First-principles data

formula  space group  system  method  remark  result  observed
Al3 As2 Sb1  I-4m2  -2% biaxial strain in the (001) plane  DFT (PBE)  -  strain energy 6.346 meV atom⁻¹; average in-plane normal stress (+ tensile, − compressive) -2.034 GPa  -
cubic PrO2  -  at 4 GPa  PBEsol+U  -  atomic volume 13.1 Å³/atom  PrO2 (Fm-3m) at ambient pressure: volume 13.08 Å³/atom (diffraction)
tetragonal PbTiO3  P4mm  +1.6% biaxial strain in the (001) plane  MACE-MPA-0+D3(BJ) (machine-learned potential)  -  atomic volume 12.9 Å³/atom  unstrained PbTiO3 (P4mm): volume 12.67 Å³/atom (158 K, diffraction)
Co6 Nb1 Ti1  P4/mmm  -1.5% biaxial strain in the (001) plane  PET-OMat-S (machine-learned potential)  -  strain energy 4.563 meV atom⁻¹; average in-plane normal stress (+ tensile, − compressive) -4.256 GPa  -
Mo3 Ta1 Ti2  Cmmm  -1% biaxial strain in the (001) plane  EAM (force field)  -  atomic volume 16.4 Å³/atom  -
Se4 Sn1 V1  P-3m1  -  DFT-LDA  -  magnetic moment 0.18 μ_B/atom  -
MgHgS2  R3m  -  PET-MAD-S 1.6 (machine-learned potential)  -  atomic volume 24.4 Å³/atom  -
cubic barium stannate  Pm-3m  -  DFT (PBEsol)  doubtful: two programs disagree under PBEsol  VRH Poisson's ratio 0.237; speed of sound (longitudinal, polycrystalline) 6.229 km s⁻¹  Poisson's ratio 0.221 (polycrystal, 95% dense, ultrasonic pulse-echo), longitudinal speed of sound 6150 m/s (cubic, single crystal, 298 K, flux-grown)